Calculated properties

When BSc2N3 [P3m1] is calculated with MACE-MPA-0 (machine-learned potential) (remark: without LO-TO splitting), the highest phonon wavenumber at q = 0 (without LO–TO splitting) is 999 1/cm.
We ran DFT (r2SCAN) on hcp gold (+3.6% shear strain between [1-100] and [0001]) (remark: without LO-TO splitting) and found that its highest phonon wavenumber at q = 0 (without LO–TO splitting) is 135 1/cm.
We ran PET-OMat-S (machine-learned potential) on Cu6InBi [Pmm2] (remark: without LO-TO splitting) and found that its highest phonon wavenumber at q = 0 (without LO–TO splitting) is 211 1/cm.
When LaAgO2 [R-3m] (at 10 GPa) is calculated with DFT-PBEsol (remark: without LO-TO splitting), the highest phonon wavenumber at q = 0 (without LO–TO splitting) is 643 1/cm.
We ran DFT-PBE on MoAl2 [I4/mmm] (remark: without LO-TO splitting) and found that its highest phonon wavenumber at q = 0 (without LO–TO splitting) is 300 1/cm.
We ran PET-OMat-S (machine-learned potential) on Ni3Al (trinickel aluminide) [Pm-3m] (on the lattice of Ni3Sb) (remark: without LO-TO splitting) and found that its highest phonon wavenumber at q = 0 (without LO–TO splitting) is 244 1/cm.
When Ca2OsH6 [Fm-3m] (+2% biaxial strain in the (110) plane, other dimensions held) is calculated with MACE-MPA-0 (machine-learned potential) (remark: without LO-TO splitting), the highest phonon wavenumber at q = 0 (without LO–TO splitting) is 1897 1/cm.
When Li2TaNbS6 [R3] is calculated with SevenNet-0 (machine-learned potential) (remark: without LO-TO splitting), the highest phonon wavenumber at q = 0 (without LO–TO splitting) is 448 1/cm.
When Cu4NH [P-43m] (+2.4% biaxial strain in the (001) plane, other dimensions held) is calculated with DFT-PBEsol (remark: without LO-TO splitting), the highest phonon wavenumber at q = 0 (without LO–TO splitting) is 1278 1/cm.
We ran DFT-PBEsol on Pb2Zn2S3Se [P3m1] (remark: without LO-TO splitting) and found that its highest phonon wavenumber at q = 0 (without LO–TO splitting) is 307 1/cm.
We ran DFT-PBE on a sheet of Al2SeS (remark: without LO-TO splitting) and found that its highest phonon wavenumber at q = 0 (without LO–TO splitting) is 465 1/cm.
We ran PET-OMat-S+D3(BJ) (machine-learned potential) on cubic barium metatitanate (remark: without LO-TO splitting) and found that its highest phonon wavenumber at q = 0 (without LO–TO splitting) is 464 1/cm. In experiments on BaTiO3 (P4mm), the highest zone-centre phonon is 519 cm⁻¹ (polycrystal, Raman).
When YScAlN3 [P3m1] is calculated with DFT-PBEsol (remark: without LO-TO splitting), the highest phonon wavenumber at q = 0 (without LO–TO splitting) is 659 1/cm.
When Pb2HfSnO6 [I4mm] is calculated with MACE-MPA-0+D3(BJ) (machine-learned potential) (remark: without LO-TO splitting), the highest phonon wavenumber at q = 0 (without LO–TO splitting) is 763 1/cm.
We ran GFN1-xTB (tight binding) on Ti2SSe3 [P3m1] (remark: doubtful: it relaxed to a cell whose proportions differ from the given one's by over 8%; without LO-TO splitting) and found that its highest phonon wavenumber at q = 0 (without LO–TO splitting) is 301 1/cm.
We ran DFT-PBEsol on Au4NF [P-43m] (remark: without LO-TO splitting) and found that its highest phonon wavenumber at q = 0 (without LO–TO splitting) is 668 1/cm.
When Ta3VS10 [P4mm] is calculated with PET-OMat-S (machine-learned potential) (remark: without LO-TO splitting), the highest phonon wavenumber at q = 0 (without LO–TO splitting) is 507 1/cm.
When alpha-elemental tin is calculated with DFT (r2SCAN) (remark: without LO-TO splitting), the highest phonon wavenumber at q = 0 (without LO–TO splitting) is 191 1/cm. In experiments on Sn (alpha-Sn, diamond structure, Fd-3m), the highest zone-centre phonon is 197 cm⁻¹ (film, Raman spectroscopy).
We ran PET-OMat-S (machine-learned potential) on LaGdB8C4 [I4/mmm] (remark: without LO-TO splitting) and found that its highest phonon wavenumber at q = 0 (without LO–TO splitting) is 1346 1/cm.
We ran DFT-PBE on ordered Hf0.5Zr0.5O2 [P-4m2] (+2% uniaxial strain along [001]) (remark: without LO-TO splitting) and found that its highest phonon wavenumber at q = 0 (without LO–TO splitting) is 641 1/cm.
We ran DFT (r2SCAN) on SrCuN [P63/mmc] (remark: without LO-TO splitting) and found that its highest phonon wavenumber at q = 0 (without LO–TO splitting) is 287 1/cm.
When Ba4PbHf5O15 [P4/mmm] is calculated with MACE-MPA-0 (machine-learned potential) (remark: without LO-TO splitting), the highest phonon wavenumber at q = 0 (without LO–TO splitting) is 740 1/cm.
When ordered CdSe0.8Te0.2 [Imm2] is calculated with PET-OMAD-S (machine-learned potential) (remark: without LO-TO splitting), the highest phonon wavenumber at q = 0 (without LO–TO splitting) is 190 1/cm.
When ZrO2 (zirconium(IV) oxide) [Pbcn] is calculated with rigid-ion Morse (force field) (remark: without LO-TO splitting), the highest phonon wavenumber at q = 0 (without LO–TO splitting) is 900 1/cm. Measurements on ZrO2 (monoclinic, P21/c) find a highest zone-centre phonon of 753 cm⁻¹ (powder, Raman spectroscopy).
We ran DFT-PBEsol on a sheet of CdI2 (remark: without LO-TO splitting) and found that its highest phonon wavenumber at q = 0 (without LO–TO splitting) is 148 1/cm.
When LiAg7 [Fm-3m] is calculated with PET-OMAD-S (machine-learned potential) (remark: without LO-TO splitting), the highest phonon wavenumber at q = 0 (without LO–TO splitting) is 295 1/cm.
When W2MoN3 [P-6m2] is calculated with SevenNet-l3i5 (machine-learned potential) (remark: without LO-TO splitting), the highest phonon wavenumber at q = 0 (without LO–TO splitting) is 580 1/cm.
We ran Stillinger-Weber (force field) on CdHgZn3Te5 [Cm] (remark: without LO-TO splitting) and found that its highest phonon wavenumber at q = 0 (without LO–TO splitting) is 269 1/cm.
When Ti4NbN5 [C2/m] is calculated with GFN1-xTB (tight binding) (remark: without LO-TO splitting), the highest phonon wavenumber at q = 0 (without LO–TO splitting) is 472 1/cm.
We ran DFT-PBEsol on AlN (aluminium nitride) (+3.38% shear strain between [1-100] and [0001]) (remark: without LO-TO splitting) and found that its highest phonon wavenumber at q = 0 (without LO–TO splitting) is 716 1/cm. In experiments on AlN (F-43m), the highest zone-centre phonon is 646 cm⁻¹ (film, infrared spectroscopic ellipsometry).
We ran PET-OMAD-S (machine-learned potential) on a 2D sheet of PtSe2 (platinum(IV) selenide) (on the lattice of HfSe2) (remark: without LO-TO splitting) and found that its highest phonon wavenumber at q = 0 (without LO–TO splitting) is 237 1/cm.
When 1T-hafnium(IV) selenide [P-3m1] (+1.5% biaxial strain in the (0001) plane) is calculated with CHGNet 0.3.0+D3(BJ) (machine-learned potential) (remark: without LO-TO splitting), the highest phonon wavenumber at q = 0 (without LO–TO splitting) is 208 1/cm.